When RbCaSbI6 (P312) is calculated with DFT-HSE06, the bulk modulus is 8 GPa.
When PdBaAs (P-6m2) is calculated with DFT-HSE06, the mean Fermi velocity is 6.642 10⁵ m/s.
We ran DFT-PBEsol on UCs2O4 (Cmmm) (remark: doubtful) and found that its mean electron effective mass is 5.19 electron masses.
We ran MACE-MPA-0 (machine-learned potential) on Tl5FeY (I4/mmm) and found that its volume is 25.4 Å³ per atom.
We ran r2SCAN+D3(BJ)-ATM on C6H4S4 (P2_1/c) (at 1.5 GPa) and found that its volume is 12.5 Å³ per atom. As measured, C6H4S4 (P21/c) at ambient pressure has a volume of 13.96 Å³/atom (150 K, diffraction).
When hexagonal Laves phase Mn2Co3Ge (P63/mmc) (-0.5% biaxial strain in the (11-20) plane) is calculated with PBEsol+DMFT, the largest lasting moment of a d shell in the paramagnet is 3.602 μB and the largest instantaneous moment of a d shell is 3.748 μB.
We ran DFT-HSE06 on InPt2Zr (P4_2/mmc) and found that its density of states within about 0.4 eV of the Fermi level is 0.464 states/eV per atom.
When GaAl2Fe9 (C2/m) (Immm ordered phase) is calculated with SOGGA, the net magnetic moment is 1.47 μB per atom.
We ran OFR2 on Li8Sn (I4/mmm) (remark: doubtful: the cell isn't fully relaxed) and found that its volume is 18.4 Å³ per atom.
We ran BEEF-vdW on MnRhCl6 (C2) (spins up-up-down) and found that its largest spin moment on one atom is 3.789 μB and its energy relative to the parallel start is 0.553 meV per Mn atom.
When CdHg3S2Te2 (R3m) is calculated with Stillinger-Weber (force field), the shear modulus (Hill average) is 18.26 GPa, the Young's modulus (Hill average) is 48.97 GPa, the elastic constant C11 is 75.44 GPa, the elastic constant C12 is 39.09 GPa, the elastic constant C13 is 37.32 GPa and the elastic constant C33 is 83.98 GPa.
When FeS6F2 (P-1) (spin-unpolarized) is calculated with MS0 (remark: doubtful: it includes the strain energy of another functional's geometry), the energy relative to the ferromagnetic start is 807.1 meV per Fe atom.
When CdGaSbSe (R3m) is calculated with evGW@r2SCAN, the calculated smallest direct gap is 1.128 eV.
We ran DFT-r2SCAN on MnAl2 (P4/mmm) and found that its density of states within about 0.2 eV of the Fermi level is 0.439 states/eV per atom, its mean Fermi velocity is 5.072 10⁵ m/s, its spin polarisation near the Fermi level is -25.64 %, its shear modulus (Hill average) is 71.37 GPa, its Young's modulus (Hill average) is 169.4 GPa and its elastic constant C11 is 220.7 GPa.
We ran DFT-r2SCAN on Sr4OSe3 (P4/mmm) and found that its mean electron effective mass is 0.45 electron masses.
When In2BSbAs2 (Imm2) (+1% strain along [100], no Poisson relaxation) is calculated with DFT-HSE06, the density of states within about 0.2 eV of the Fermi level is 0.044 states/eV per atom.